Computed values

r2SCAN+U predicts that Ni8O9 (C2/m) has a crystal density of 6.32 g/cm3 and a density of states at the Fermi energy of 0.182 per eV per atom.
optB86b-vdW gives CdNH3I2 (R3m, No. 160) a computed band-gap energy of 2.14 eV.
HSEsol predicts that Lu2O2IBr (P4mm, No. 99) has a computed direct band gap of 4.42 eV and a crystal density of 7.63 g/cm3.
HSE06 gives LiFeF4 (Pbcn) a volume per atom of 10.4 A^3/atom.
HSE06 predicts that Zr2Te3Cl4 (Cm, No. 8) has a computed direct band gap of 2.12 eV.
HSE06 gives RePbO4F (P21, No. 4) a computed band-gap energy of 4.53 eV.
HSEsol predicts that MgCs2I4 (I4/mmm, No. 139) has a computed direct band gap of 3.91 eV, a computed energy gap including spin-orbit interaction of 3.41 eV, a crystal density of 4.23 g/cm3 and an energy relative to competing phases of 12 meV atom⁻¹.
r²SCAN predicts that Ti5W3B4N4 (Pmm2) has a crystal density of 9.27 g/cm3, a cohesive energy (E_coh) of 6.95 eV/atom and a density of states at the Fermi energy of 0.36 per eV per atom.
r²SCAN gives Pt9Ca5Si4 (R-3m, No. 166) a ΔHf of -1.04 eV/atom.
PBE predicts that FeMgY2O6 (P21/c, No. 14) has a net magnetic moment μ of 0.20 μB/atom.
r²SCAN predicts that BiSrO2Cl (I41/amd, No. 141) has a volume per atom of 20.0 A^3/atom.
r²SCAN gives AlPtIrMn2 (Cmmm, No. 65) a volume per atom of 14.5 A^3/atom.
r2SCAN+rVV10 gives Al2TlKSe4 (I422, No. 97) a net magnetic moment μ of 0.00 μB/atom.
r2SCAN+rVV10 predicts that lizardite-1T (Mg3Si2O9H4) has a volume per atom of 9.8 A^3/atom. When it is measured, the volume is 9.89 Å³/atom (diffraction).
r²SCAN gives KAuO2 (Pmmm) a computed direct band gap of 2.01 eV.
HSE06 gives HgMgCs2F6 (Fm-3m, No. 225) a computed band-gap energy of 5.09 eV.
r²SCAN predicts that FeO5S (P4/n, No. 85) has a net magnetic moment μ of 0.00 μB/atom.
G0W0@HSE06 predicts that potassium metaantimonate (KSbO3) (Fd-3m, No. 227) has a min. Eg^dir (G0W0, HSE06 start) of 4.74 eV and a G0W0 offset of the lowest direct gap above the band gap (HSE06 starting point) of 0.25 eV.
r2SCAN+rVV10 predicts that PdK3P2I (Cmmm, No. 65) has a ΔHf of -0.88 eV/atom.
r²SCAN predicts that EuBrF (Pnma) has a computed band-gap energy of 1.20 eV.
r²SCAN predicts that Ti3Mg2N5 (P-1, No. 2) has a ΔHf of -1.65 eV/atom.
G0W0@r2SCAN predicts that magnesium indium selenide (MgIn2Se4) (P21/m, No. 11) (start: r²SCAN) has a G0W0-corrected r2SCAN minimum direct band gap of 2.27 eV and an Eg,dir − Eg (G0W0 on r2SCAN) of 0.02 eV.
r²SCAN gives ordered Mg2.5Cd0.5Bi2 (P-4m2, No. 115) a crystal density of 5.61 g/cm3, an energy relative to competing phases of 16 meV atom⁻¹ and a cohesive energy (E_coh) of 2.13 eV/atom.
r2SCAN+rVV10 predicts that RbCsO (R3m, No. 160) has a computed band-gap energy of 1.47 eV.
r²SCAN predicts that tetragonal ZnNi has a volume per atom of 11.6 A^3/atom. In the lab, it shows a volume of 12.19 Å³/atom (diffraction).
r²SCAN gives YLa2Cl9 (P63, No. 173) a volume per atom of 31.3 A^3/atom.
r2SCAN+rVV10 gives Sn3Rh4Sb6Se3 (R3, No. 146) a ΔHf of -0.42 eV/atom.
r2SCAN+rVV10 gives V2Te2I (P3m1, No. 156) a crystal density of 5.80 g/cm3, a cohesive energy (E_coh) of 3.80 eV/atom and a density of states at the Fermi energy of 0.472 per eV per atom.
HSE06 predicts that aragonite calcium carbonate (Pnma, No. 62) has a computed band-gap energy of 6.22 eV.
r2SCAN+rVV10 predicts that V3F8 (P2/m, No. 10) has a volume per atom of 12.3 A^3/atom.
r²SCAN predicts that IrLi4O4 (I4/m, No. 87) has a volume per atom of 10.4 A^3/atom.
r²SCAN predicts that Ir4NiHf5 (Cmcm, No. 63) has a ΔHf of -0.93 eV/atom.